Formula  Space group  Case  Functional  Remark  Cell volume per atom [Å³ per atom]  expt.
rhombohedral Al2GaB2Sb5  R3m  -1% uniaxial strain along [0001]  r2SCAN0  -  24.1  -
rhombohedral WHfNa2O6  R-3  -  MS1  -  12.0  -
monoclinic PdHf  P21/m  -  PBEsol  doubtful: it relaxed to a cell whose proportions differ from the given one's by over 8%  18.1  -
BaTiO3  Amm2  -  PBEsol  -  12.7  volume = 12.85 Å³/atom (diffraction)